Computed values

fluorite-type CoSi2 [Fm-3m, no. 225], (001)-plane biaxial strain: +2% / HSE06 / volume per atom 13 A^3/atom [experimental value: unstrained CoSi2 (Fm-3m): volume 12.87 Å³/atom (diffraction)]
GaZr2Mg2 [I4/mmm, no. 139] / r2SCAN+rVV10+SOC / volume per atom 21 A^3/atom